DFT results

Compound & Symmetry & Case & Functional & CBM effective mass [m₀] & lab value \\
\hline
BeHgS$_2$ & R3m & +1.2% uniaxial strain along [0001] & PBEsol & 0.13 & - \\
sphalerite (SZn) & - & at 3 GPa & PBEsol & 0.18 & SZn (F-43m) at ambient pressure: electron mass 0.2 m_e (infrared cyclotron resonance in pulsed fields) \\